Computed values

formula; symmetry; system; measured; theory; remark; volume [Å³ per atom]
titanium dioxide (TiO2); P3_121, no. 152; biaxially strained by +2% in the (0001) plane; unstrained TiO2 (P42/mnm): volume 10.41 Å³/atom (diffraction); DFT-PBEsol; -; 20
Al2Cd2O5; P-3m1, no. 164; 4 GPa; -; vdW-DF2; -; 12
GeSi3O8; C2/m; -; -; DFT-PBE; -; 8
In6O12W; R-3, no. 148; -; volume 12.19 Å³/atom (diffraction); DFT-r2SCAN; -; 12
3C-silicon carbide; -; biaxially strained by +1% in the (001) plane; unstrained SiC (F-43m): volume 10.35 Å³/atom (diffraction); PET-MAD-S 1.6 (machine-learned potential); -; 10
cubic GeTe; Fm-3m; -; volume 27.27 Å³/atom (diffraction); DFT-PBEsol; -; 26
HfSe4Zr; P-3m1, no. 164; -; -; optB88-vdW; -; 26
cupric oxide (CuO); Cmce, no. 64; -; CuO (C2/c): volume 10.13 Å³/atom (diffraction); r²SCAN+rVV10; -; 10
CdTe2Zn; P-4m2, no. 115; -; -; PET-MAD-S 1.6 (machine-learned potential); -; 32
SiSn; Cm, no. 8; -; -; PET-OMAD-S (machine-learned potential); -; 21
Al2NbO8Ta; Cm, no. 8; +3% uniaxial deformation along [100]; -; DFT-PBEsol; -; 12
mercury telluride (HgTe); F-43m, no. 216; -; volume 33.50 Å³/atom (diffraction); MACE-MPA-0+D3(BJ) (machine-learned potential); -; 35
carbon dioxide (CO2); C2, no. 5; -; CO2 (Pa-3): volume 14.82 Å³/atom (150 K, diffraction); PET-OMAD-S (machine-learned potential); -; 9
sodium (Na); C2/m, no. 12; -; Na (Im-3m): volume 37.71 Å³/atom (5 K, diffraction); DFT-PBEsol; doubtful; 36
Ge2BiGaTe5; R3m; -; -; rev-vdW-DF2; -; 29
MgO2Zn; I-42d, no. 122; -; -; DFT-PBE; -; 12
InWO3; Pm-3m; +0.75% uniaxial strain along [001]; -; PET-OMat-S (machine-learned potential); -; 14
Ca3PSb; Pmm2, no. 25; biaxially strained by -0.75% in the (010) plane; -; PET-MAD-S 1.6 (machine-learned potential); -; 34
AlBNP; P3m1, no. 156; -; -; DFT (LDA); -; 11
NiOSrTe; Cmcm, no. 63; -; -; DFT-PBE; -; 23
In4SSe3; P3m1, no. 156; -; -; optB88-vdW; -; 30
TiNbCu4; F-43m; -; -; MACE-MPA-0 (machine-learned potential); -; 14
Al2In2N3Sb; P3m1, no. 156; biaxially strained by -2% in the (0001) plane; -; r²SCAN+D3(BJ); -; 16
Al4AsP3; Cm, no. 8; -; -; r²SCAN+D3(BJ); -; 21